Within HSE06+D3, Cs$_2$Ag$_2$TiS$_4$ (P4$_2$/mcm, no. 132) is found to have a cell volume per atom of 26.2 A^3/atom. As measured, it has a volume of 27.35 Å³/atom (153 K, diffraction).

cadmium antimonide (Pbca, no. 61) (r2SCAN+rVV10 optimized structure) was studied in r2SCAN with spin-orbit coupling, where its computed band gap equals 0.33 eV. As measured, it has a band gap of 0.5 eV.